DFT results

Within r²SCAN, ZnHfZrN3 (space group R3m) is found to have a net magnetic moment of 0.00 μB/atom.

Within HSE06, La7Al5Ti3O24 (space group R3) is found to have a formation energy of -3.42 eV/atom.

Within r2SCAN+rVV10, a (12-3)-oriented surface of HfGe11S24 (space group P2) is found to have a surface energy of 0.65 J/m2.

Within r2SCAN+rVV10, ordered ZnIn0.5Ga0.5AsTe (space group Pm) is found to have a density of 5.62 g/cm³ and a cohesive energy of 2.96 eV/atom.

Within r²SCAN, Sc3SbSe2 (space group C2/c) is found to have a formation energy of -1.57 eV/atom.

ordered Sr0.5Ca0.5Cu2 (space group Imm2) was studied in r²SCAN, where its net magnetic moment equals 0.00 μB/atom.

Within r²SCAN, a (100)-oriented surface of ScMo2N4 (space group Pnnm) is found to have a work function of 1.52 eV.

Within r²SCAN, Al2O3 (space group P21/c) is found to have a net magnetic moment of 0.00 μB/atom.

Re9Al8Si10 (space group I4mm) was studied in r²SCAN, where its density equals 9.98 g/cm³, its energy above competing phases equals 29 meV/atom, its cohesive energy equals 5.79 eV/atom and its states at Fermi level equals 0.14 per eV per atom.

Within r2SCAN+rVV10, a (321)-oriented surface of SiTe4O4F20 (space group I-4) is found to have a surface energy of 0.09 J/m2.

Y5Ir3 (space group P4/ncc) was studied in r²SCAN, where its volume equals 23.6 Å³/atom.

TaIrSn (space group P42/mmc) was studied in r²SCAN, where its bulk modulus equals 197 GPa.

Within r²SCAN, a (20-21)-oriented surface of Fe2As (space group P-62m) is found to have a surface energy of 0.60 J/m2.

A (100)-oriented surface of Au3In7 (space group Im-3m) was studied in r²SCAN, where its surface energy equals 0.52 J/m2.

PdO2 (space group Pnnm) was studied in r²SCAN, where its formation energy equals -0.45 eV/atom.

Within r²SCAN, Ca2RuO4 (space group P21/c) is found to have a volume of 12.6 Å³/atom. Experimentally, Ca2RuO4 (Pbca) has a volume of 12.69 Å³/atom (diffraction).

Within r2SCAN, of the electrons alone, at long wavelengths, Zn4Ti3Ge3O16 (space group P1) is found to have a refractive index of 2.159 and a birefringence of 0.102.

MnAl30HfO48 (space group P1) was studied in r²SCAN, where its shear modulus equals 145 GPa and its Young's modulus equals 364 GPa.

Within r2SCAN+U, Zn6Ni23FeO30 (space group Cm) is found to have a lead of parallel spins over the best other order of -81 meV per magnetic atom.

InWO3 (space group Pm-3m) was studied in r²SCAN (remark: the magnetic order is undecided), where its net magnetic moment equals 0.03 μB/atom.

Interstitial H in Ga3AsP2 (space group Cmc21) was studied in r2SCAN, against HSE06's band edges, where its defect's donor level, below the conduction-band bottom equals 1.00 eV, its defect's acceptor level, above the valence-band top equals 0.91 eV, its defect's deepest level, from the nearer band edge equals 0.91 eV and its formation energy of interstitial H⁺ at the valence-band top equals 1.37 eV.

A (10-10)-oriented surface of SbSI (space group P-3m1) was studied in r2SCAN+D4, where its surface energy equals 0.17 J/m2.

Within r²SCAN, the (510) surface of MgZr2O5 (space group C2/c) (remark: perhaps lowered by a distortion) is found to have a surface energy of 1.17 J/m2.

MgCoSi (space group P4/nmm) (elements: metals) was studied in r²SCAN, where its energy of the cheapest swap of two unlike atoms equals 2.40 eV.

Within r2SCAN+rVV10, NaLi2Al3Sb2Te2Br2 (space group P3m1) is found to have a net magnetic moment of 0.00 μB/atom.

ordered Cs1.75Li0.25PtBr2Cl4 (space group Cmm2) was studied in r²SCAN, where its shear modulus equals 6 GPa and its Young's modulus equals 15 GPa.

A (10-11)-oriented surface of Hf3V2Si3 (space group P63/mcm) was studied in r²SCAN, where its work function equals 3.64 eV.

La5V2O12 (space group C2) was studied in r2SCAN+U (remark: the magnetic order is undecided), where its net magnetic moment equals 0.05 μB/atom.

MnSb2O4 (space group Pbcn) was studied in r2SCAN+U, where its formation energy equals -1.63 eV/atom.

Within HSE06, SrGd11Cu3ThO24 (space group P1) is found to have a formation energy of -2.93 eV/atom.

B4As3P (space group I-42m) was studied in r²SCAN, where its density equals 4.72 g/cm³, its energy above competing phases equals 29 meV/atom and its cohesive energy equals 4.77 eV/atom.

NiWO4 (space group P2/c) was studied in r²SCAN, where its largest atomic moment equals 1.63 μB, its magnetisation equals 0.00 T and its lead of parallel spins over the best other order equals -16 meV per magnetic atom. Experiment gives NiWO4 (P2/c) an ordered moment of 2.25 μB (single crystal, for Ni, single-crystal neutron diffraction).